DFT-r2SCAN run on Si2N2O [Cmc21], -1% uniaxial strain along [001] finished: a-axis length = 8.900 angstrom, unit cell dimension b = 5.506 angstrom, cell length c = 4.807 angstrom, calculated density = 2.825 g/cm3, mean distance to the closest neighbouring atom = 1.661 angstrom, shortest center-to-vertex distance in the O coordination polyhedron = 1.626 angstrom [measured: Si2N2O (Cmc21): a = 8.843, b = 5.473, c = 4.835 Å (on the paper's own axes); unstrained Si2N2O (orthorhombic, Cmc21): density = 2.81 g/cm³ (theoretical density)]
r²SCAN+rVV10 run on tin monoxide [Pca21], at 6 GPa finished: a-axis length = 5.243 angstrom, unit cell dimension b = 5.471 angstrom, cell length c = 4.320 angstrom, calculated density = 7.221 g/cm3, mean distance to the closest neighbouring atom = 2.118 angstrom, shortest center-to-vertex distance in the Sn coordination polyhedron = 2.118 angstrom [measured: SnO (tetragonal, P4/nmm) at ambient pressure: density = 6.446 g/cm³ (273 K)]
DFT-r2SCAN run on CaMg2S3 [P-3m1] finished: a-axis length = 3.792 angstrom, cell length c = 9.306 angstrom, calculated density = 2.649 g/cm3, mean distance to the closest neighbouring atom = 2.654 angstrom
DFT-r2SCAN run on HfNi2Si2 [I4/mmm], -1% uniaxial strain along [001] finished: a-axis length = 3.739 angstrom, cell length c = 9.524 angstrom, calculated density = 8.780 g/cm3, mean distance to the closest neighbouring atom = 2.369 angstrom, shortest center-to-vertex distance in the Hf coordination polyhedron = 2.882 angstrom, maximum first-shell bond length around hafnium = 3.027 angstrom
HSE06+D3 run on hexabromodisilane [R-3], at 4 GPa finished: a-axis length = 6.182 angstrom, cell length c = 19.84 angstrom, calculated density = 4.064 g/cm3, mean distance to the closest neighbouring atom = 2.180 angstrom, shortest center-to-vertex distance in the Br coordination polyhedron = 2.180 angstrom, maximum first-shell bond length around bromine = 2.180 angstrom
DFT-r2SCAN run on B2PSb [R3m] finished: a-axis length = 3.474 angstrom, cell length c = 34.07 angstrom, calculated density = 4.878 g/cm3, mean distance to the closest neighbouring atom = 2.052 angstrom
DFT-r2SCAN run on MgTiRhAl [F-43m] finished: a-axis length = 6.226 angstrom, calculated density = 5.560 g/cm3, mean distance to the closest neighbouring atom = 2.696 angstrom
DFT-r2SCAN run on Pd2Ni4ZnCd5 [I4/mmm] finished: a-axis length = 4.197 angstrom, cell length c = 20.32 angstrom, calculated density = 9.977 g/cm3, mean distance to the closest neighbouring atom = 2.657 angstrom, shortest center-to-vertex distance in the Cd coordination polyhedron = 2.571 angstrom, maximum first-shell bond length around cadmium = 3.203 angstrom